SrPbRu2O6 (I-42m); SevenNet-l3i5 (machine-learned potential); atomic volume 12.6 Å3/atom
SnHgSeTe (Pmm2), +3% uniaxial strain along [010]; r2SCAN; atomic volume 29.4 Å3/atom
FeNi21InSi6 (F-43m); PBE; atomic volume 11.9 Å3/atom
calcite-type ScBO3, -1% biaxial strain in the (11-20) plane; PBE; atomic volume 10.2 Å3/atom; vs measured: unstrained ScBO3 (R-3c): volume = 9.93 Å³/atom (diffraction)
SiGe (P3m1); LDA; atomic volume 21.2 Å3/atom
GeHfO4 (P-6m2); PBEsol; atomic volume 25.2 Å3/atom; vs measured: GeHfO4 (I41/a): volume = 10.34 Å³/atom (diffraction)
ZrTiSi2 (P21/m); PBEsol; atomic volume 16.0 Å3/atom
Hg5S3Se2 (R3m), +2% biaxial strain in the (0001) plane; Stillinger-Weber (force field); atomic volume 26.8 Å3/atom
Ag3Cd (P63/mmc); MACE-MPA-0 (machine-learned potential); atomic volume 18.7 Å3/atom
LaPbAlNbO6 (F-43m), -4.5% biaxial strain in the (001) plane; r2SCAN; atomic volume 11.6 Å3/atom
body-centered tetragonal Sn (I4/mmm), +2.4% biaxial strain in the (110) plane; LAK; atomic volume 30.3 Å3/atom; vs measured: unstrained Sn (I4/mmm): volume = 29.51 Å³/atom (diffraction)
InAgSi2O6 (I-42m), at 12 GPa; SevenNet-l3i5+D3(BJ) (machine-learned potential); atomic volume 8.8 Å3/atom
Gd2PtAl12 (P4/nbm); PBE+U; atomic volume 19.5 Å3/atom
AuAg3In3Ga (Amm2), -3% biaxial strain in the (010) plane; PBE; atomic volume 20.3 Å3/atom
TiSi6C7 (R3m), +1.5% uniaxial strain along [0001]; GFN1-xTB (tight binding); atomic volume 11.4 Å3/atom
Na2SeO3 (P321), +1.5% biaxial strain in the (0001) plane; PBEsol; atomic volume 14.6 Å3/atom; vs measured: unstrained Na2SeO3 (P21/c): volume = 14.03 Å³/atom (293 K, diffraction)
zinc-blende TaN (F-43m); r2SCAN; atomic volume 13.3 Å3/atom; vs measured: TaN (P6/mmm): volume = 11.31 Å³/atom (diffraction)
LiNa2CuSe2 (P-6m2); AM05; atomic volume 20.1 Å3/atom
antiperovskite Y3InC, -1.2% biaxial strain in the (110) plane; r2SCAN; atomic volume 23.4 Å3/atom
Zn4S3Te (Cm), -2% biaxial strain in the (001) plane; r2SCAN; atomic volume 21.2 Å3/atom
Sn4S3Se (Cmmm); PBEsol; atomic volume 24.3 Å3/atom
MgZnO2 (R-3m); r2SCAN+D4; atomic volume 9.4 Å3/atom
Sc3AlN4 (P4/mmm); PBE+D3(BJ)-ATM; atomic volume 10.6 Å3/atom
Ti (Im-3m); PBE; atomic volume 17.3 Å3/atom; vs measured: volume = 17.68 Å³/atom (298 K, diffraction)
TaNbAs2 (Imm2); PBEsol; atomic volume 17.1 Å3/atom
EuAgSi2 (I41/amd); PBE+U; atomic volume 20.7 Å3/atom
TaNbC2 (P-6m2); WC; atomic volume 11.4 Å3/atom
Sn4SSe2Te (Pmmm); r2SCAN; atomic volume 27.7 Å3/atom
SrSnSe3 (P63/mmc); PBEsol; atomic volume 27.3 Å3/atom
Nb2CrCo3 (P63/mmc); PBEsol; atomic volume 12.5 Å3/atom
Sb (P63/mmc); PBEsol; atomic volume 26.1 Å3/atom; vs measured: volume = 25.11 Å³/atom (diffraction)
MnFe3Ni3Co (Pmm2), at 9 GPa; MACE-MPA-0 (machine-learned potential); atomic volume 11.0 Å3/atom